First-principles data

Formula, Space group, System, lab value, Functional, Remark, Result
w-BN, P63mc, +3% uniaxial strain along [11-20], "unstrained BN (w-BN, P63mc): a = 2.55, c = 4.213 Å (298 K, X-ray structural analysis); unstrained BN (wurtzite, P63mc): density 3.48 g/cm³ (300 K)", DFT-PBEsol, -, cell parameter a 2.554 Å; c lattice constant 4.199 Å; theoretical density 3.419 g/cc; mean nearest-neighbor separation 1.559 Å; shortest B–neighbor distance in the first coordination shell 1.559 Å; longest center-to-vertex distance in the B coordination polyhedron 1.586 Å
trigonal Ni₂In₃, P3̄m1, -2% equibiaxial strain in (0001), -, DFT (LDA), doubtful, strain energy E_s 9.693 meV per atom
YGa2AlN4, I-4m2, -, -, DFT-r2SCAN, -, calculated minimum direct band gap 1.018 eV
orthorhombic FeCo₂NiB₂, Fmm2, -1% equibiaxial strain in (100), -, DFT-PBEsol, -, atomic volume 8 Å3/atom
orthorhombic Hf₂ZrNb₂N₅, Immm, -, -, DFT-PBE, -, density of states within about 0.2 eV of the Fermi energy 0.461 states/eV per atom
fcc nickel, -, "(001)-plane biaxial strain: +1.5%, cell clamped out of plane", "unstrained Ni (fcc, Fm-3m): saturation moment per atom 0.61 μB (0 K)", WC, -, magnetic moment per atom 0.7 Bohr magnetons per atom
rhombohedral RbO₃Cl, R3m, [11̄00] axis strained uniaxially by +1.6%, unstrained RbO3Cl (R3m): volume 17.51 Å³/atom (diffraction), DFT-PBE, -, atomic volume 20 Å3/atom
trirutile Cr₂WO₆, -, magnetic ordering: ferromagnetic, Cr2WO6 (P42/mnm): volume 10.28 Å³/atom (diffraction), DFT-PBEsol, -, atomic volume 10 Å3/atom